Computed values

Calculations on Zn2AuPd4Zr (R-3m) (2.5 GPa) with DFT-PBE yield a lattice constant a of 4.482 Å, a unit-cell parameter c of 21.97 Å, a mass density of 11.01 g/cm³, a mean nearest-neighbour distance of 2.704 Å, a minimum first-shell coordination distance d_min of Zr of 2.660 Å and a d_max from Zr to its first coordination shell of 2.741 Å.

With DFT-PBE, we obtain for Ga2Al2Sb3As (R3m) (-0.5% biaxial strain in the (11-20) plane) a lattice constant a of 4.322 Å, a unit-cell parameter c of 41.80 Å, a mass density of 4.649 g/cm³, a mean nearest-neighbour distance of 2.606 Å, a minimum first-shell coordination distance d_min of Ga of 2.492 Å and a d_max from Ga to its first coordination shell of 2.670 Å.

Calculations on ScGa3O6 (R3) with DFT-PBEsol (remark: doubtful: it includes the strain energy of another functional's geometry) yield an E_form of -2.32 eV/atom.

Calculations on Sn2Zr3Pb5O15 (R3m) with DFT-PBE yield a computed lowest direct bandgap of 2.648 eV.

With DFT-PBE, we obtain for Zn3AuMn4 (P4/mmm) (-0.5% [100] uniaxial strain) an atomic volume of 14.5 Å^3/atom.

With DFT (LDA), we obtain for Co (Fm-3m) a D(E) averaged from about 0.2 eV below to about 0.2 eV above EF of 1.110 states/eV per atom, an average band velocity magnitude at EF of 3.819 10⁵ m/s, an electron spin polarization in an energy window around EF of -70.62 % and a maximum local spin moment of 1.595 μB. As measured, Co (cubic close-packed (fcc), nanocrystalline, Fm-3m) has an ordered moment of 1.8 μB (film, 21.6 nm, for Co, 300 K, SQUID magnetometry).

With rigid-ion Morse (force field), we obtain for ScAlO3 (R3c) (-1.5% biaxial strain in the (0001) plane) a lowest optical-branch frequency at the BZ center (negative for an imaginary mode) of 223.1 cm⁻¹.

With DFT-PBE, we obtain for stannite-type SnCdCu2Se4 ((001) biaxial strain, ε = +1%) (remark: doubtful) an out-of-plane strain normal to (001) of -1.247 %.

With DFT-r2SCAN, we obtain for TiZrVSi6 (P2) a mass density of 4.591 g/cm³, a mean nearest-neighbour distance of 2.542 Å, a lattice constant a of 4.736 Å, a b-axis length of 6.584 Å, a unit-cell parameter c of 4.767 Å and a lattice angle β of the conventional cell of 119.3 deg.

Calculations on Co4CdMgO8 (F-43m) ((110) biaxial strain, ε = +1.5%) with SCAN yield a computed lowest direct bandgap of 1.801 eV.

With DFT-r2SCAN, we obtain for B2 ScMg (Pm-3m) a lattice constant a of 3.598 Å, a mass density of 2.469 g/cm³, a mean nearest-neighbour distance of 3.116 Å, a minimum first-shell coordination distance d_min of Sc of 3.116 Å and a d_max from Sc to its first coordination shell of 3.116 Å. Experiment gives ScMg (Pm-3m) a = 3.597 Å (CsCl type, stoichiometric composition).

Calculations on Al2PbS4 (Cccm) (+2% biaxial (001) strain at constant perpendicular cell length) with DFT (LDA) yield an electron band mass of 0.54 m₀.

Calculations on NiPd (P-6m2) ((10-10) biaxial strain, ε = +0.75%) with DFT-PBE yield a D(E) averaged from about 0.2 eV below to about 0.2 eV above EF of 2.043 states/eV per atom, an average band velocity magnitude at EF of 1.961 10⁵ m/s, an electron spin polarization in an energy window around EF of -83.26 %, a maximum local spin moment of 0.893 μB, a strain energy of 1.153 meV per atom and an average in-plane stress (tensile positive) of 1.794 GPa.

With DFT (LDA), we obtain for Al2W3Ti3C4 (P-3m1) an atomic volume of 11.9 Å^3/atom.

Calculations on KLiSe (P4/nmm) (+1.6% uniaxial strain along [100]) with GW (G₀W₀@PBE) yield a computed lowest direct bandgap of 4.236 eV.

With DFT-PBEsol, we obtain for HfSiO4 (P21) (remark: doubtful) a hole effective mass (harmonic mean over directions) of 2.911 m₀.